Q: What does PBE give for PdAg2 (No. 71) (at 6 GPa)?
A: The cell volume per atom is 16.1 Å³/atom.

Task: estimate the PET-OMat-S (machine-learned potential) result for Li5AsCl2 (No. 166) (at 6 GPa).
Answer: cell volume per atom 15.7 Å³/atom

Task: estimate the PBE result for In2GaN3 (No. 156).
Answer: cell volume per atom 14.7 Å³/atom

Q: What does r²SCAN give for Ge7C5 (No. 146)?
A: The cell volume per atom is 13.7 Å³/atom.

Q: What does PBE give for 2H delafossite InCuO2 (at 3 GPa)?
A: The cell volume per atom is 13.9 Å³/atom.
As measured, InCuO2 (R-3m) at ambient pressure has a volume of 13.60 Å³/atom (diffraction).

Q: What does PBEsol give for InLi3Se2 (No. 67) (at 1.5 GPa)?
A: The cell volume per atom is 23.2 Å³/atom.

Q: What does PBE give for OsPBi (No. 31)?
A: The cell volume per atom is 19.6 Å³/atom.

Q: What does PET-OMat-S (machine-learned potential) give for Y4Sc3GaN8 (No. 10)?
A: The cell volume per atom is 13.0 Å³/atom.

Q: What does PET-OMat-S (machine-learned potential) give for Co2Ge (No. 62)?
A: The cell volume per atom is 11.6 Å³/atom.

Task: estimate the MACE-MPA-0 (machine-learned potential) result for Sc2Ru3Ni3C2 (No. 115).
Answer: cell volume per atom 12.6 Å³/atom

Task: estimate the LDA result for PdPTe (No. 8).
Answer: cell volume per atom 19.2 Å³/atom

Task: estimate the rigid-ion Morse (force field) result for monoclinic ZrO2 (No. 14) (+0.8% biaxial strain in the (010) plane).
Answer: cell volume per atom 11.9 Å³/atom
In the lab, unstrained ZrO2 (P21/c) shows a volume of 11.72 Å³/atom (diffraction).

Task: estimate the MACE-MPA-0 (machine-learned potential) result for ramsdellite TiO2 (No. 62).
Answer: cell volume per atom 11.9 Å³/atom
Experiment gives it a volume of 11.43 Å³/atom (diffraction).

Q: What does PBEsol give for PdNi3Ge2Si2 (No. 6) (+2% uniaxial strain along [001])?
A: The cell volume per atom is 13.3 Å³/atom.

Task: estimate the PBEsol result for Cd2Zn2S3Se (No. 156).
Answer: cell volume per atom 22.7 Å³/atom

Task: estimate the PET-OMAD-S (machine-learned potential) result for ZrIrSi (Pnma).
Answer: cell volume per atom 15.8 Å³/atom